Task: estimate the GFN1-xTB (tight binding) result for In$_3$GaAl$_3$P$_7$ in R3m (+2% biaxial strain in the (0001) plane).
Answer: V/N 24.1 Å³/atom

Q: What does r2SCAN meta-GGA give for CsInBiH in P3m1 (-2% biaxial strain in the (0001) plane)?
A: The V/N is 33.0 Å³/atom.

Q: What does optB88-vdW give for Ta$_2$FeSi$_2$ in P4/mbm?
A: The V/N is 14.4 Å³/atom.

Task: estimate the DFT (PBEsol) result for indium trifluoride in R$\bar{3}$c (+1.5% biaxial strain in the (0001) plane).
Answer: V/N 15.3 Å³/atom
In experiments on unstrained InF3 (R-3c), the volume is 15.19 Å³/atom (diffraction).

Q: What does DFT (PBEsol) give for Au$_8$In$_2$Bi in P$\bar{1}$ (+1.6% biaxial strain in the (100) plane)?
A: The V/N is 19.8 Å³/atom.

Q: What does r2SCAN meta-GGA give for HgMgSeTe in P3m1?
A: The V/N is 31.3 Å³/atom.

Q: What does HSE06 hybrid DFT give for LuRuZn4 in F-43m?
A: The V/N is 15.3 Å³/atom.

Task: estimate the r2SCAN meta-GGA result for Sc2V3Cu in R-3m.
Answer: V/N 16.1 Å³/atom

Q: What does PET-OMat-S+D3(BJ) (machine-learned potential) give for C$_4$Cl$_6$Ge$_2$O$_4$Ru in P2$_1$/c (at 3 GPa)?
A: The V/N is 18.6 Å³/atom.
In experiments on C4Cl6Ge2O4Ru (P21/c) at ambient pressure, the volume is 22.58 Å³/atom (diffraction).

Q: What does DFT (PBEsol) give for Sr$_4$Ti$_3$O$_{10}$ in I4/mmm?
A: The V/N is 12.5 Å³/atom.

Task: estimate the r2SCAN meta-GGA result for LuCu2Si in Cmcm (+1% biaxial strain in the (100) plane).
Answer: V/N 15.6 Å³/atom

Task: estimate the DFT (PBEsol) result for Ti$_5$Co$_6$Cu in Immm (+3% uniaxial strain along [001]).
Answer: V/N 12.3 Å³/atom

Q: What does r2SCAN+rVV10 give for Ca4Ni4Al in C2/m (+1.5% biaxial strain in the (010) plane)?
A: The V/N is 20.6 Å³/atom.

Task: estimate the HSE06 hybrid DFT result for HgScAu in P$\bar{6}$2m.
Answer: V/N 20.2 Å³/atom

Q: What does HSE06 hybrid DFT give for LiNiGa$_6$ in P4/mmm?
A: The V/N is 17.2 Å³/atom.

Task: estimate the DFT (PBEsol) result for CuGe2SSe2 in Imm2.
Answer: V/N 18.4 Å³/atom

Task: estimate the MS0 result for IrGa in Pnma.
Answer: V/N 14.5 Å³/atom
In experiments on IrGa (Pm-3m), the volume is 13.55 Å³/atom (diffraction).

Task: estimate the PET-OMat-S (machine-learned potential) result for CoCu$_6$Al$_7$ in P2/m (-0.75% biaxial strain in the (001) plane).
Answer: V/N 13.0 Å³/atom

Task: estimate the r2SCAN meta-GGA result for CuNbO$_3$ in R$\bar{3}$.
Answer: V/N 11.4 Å³/atom
Experimentally, CuNbO3 (C2/m) has a volume of 13.54 Å³/atom (diffraction).

Q: What does rev-vdW-DF2 give for AlSF in Amm2?
A: The V/N is 19.0 Å³/atom.

Q: What does r2SCAN meta-GGA give for MoNiAg2Al6 in Amm2 (at 6 GPa)?
A: The V/N is 14.3 Å³/atom.

Task: estimate the vdW-DF3-opt2 result for Y2GeCl2 in R-3m.
Answer: V/N 25.8 Å³/atom

Q: What does CHGNet 0.3.0 (machine-learned potential) give for Mg$_5$TeSe$_4$ in Immm?
A: The V/N is 22.0 Å³/atom.

Q: What does PET-OMAD-S (machine-learned potential) give for K$_4$HgP$_2$ in R$\bar{3}$m?
A: The V/N is 34.7 Å³/atom.
Measurements on it find a volume of 35.78 Å³/atom (diffraction).

Q: What does r2SCAN meta-GGA give for Co2BC3 in Fmmm (remark: doubtful)?
A: The V/N is 7.9 Å³/atom.

Task: estimate the DFT (PBEsol) result for B20 manganese silicide (at 5 GPa).
Answer: V/N 10.9 Å³/atom
In the lab, MnSi (P213) at ambient pressure shows a volume of 11.82 Å³/atom (diffraction).

Task: estimate the MACE-MPA-0 (machine-learned potential) result for MnRu2PtNi4 in P4/mmm.
Answer: V/N 12.7 Å³/atom

Q: What does DFT (PBEsol) give for Ni2Pt2Al5Si3 in Fmm2?
A: The V/N is 15.2 Å³/atom.

Q: What does DFT-LDA give for CeFe₂Al₃ in #191 (remark: not the ground state; doubtful)?
A: The V/N is 15.2 Å³/atom.

Q: What does DFT-LDA give for ZnRhSi$_2$ in P4/nmm (+3% uniaxial strain along [010])?
A: The V/N is 14.1 Å³/atom.

Q: What does MACE-MPA-0 (machine-learned potential) give for FeMn$_2$Pt$_3$ in P3m1 (remark: not the ground state)?
A: The V/N is 14.5 Å³/atom.

Q: What does PET-OMat-S (machine-learned potential) give for indium mononitride?
A: The V/N is 16.1 Å³/atom.
Experiment gives InN (P63mc) a volume of 15.39 Å³/atom (diffraction).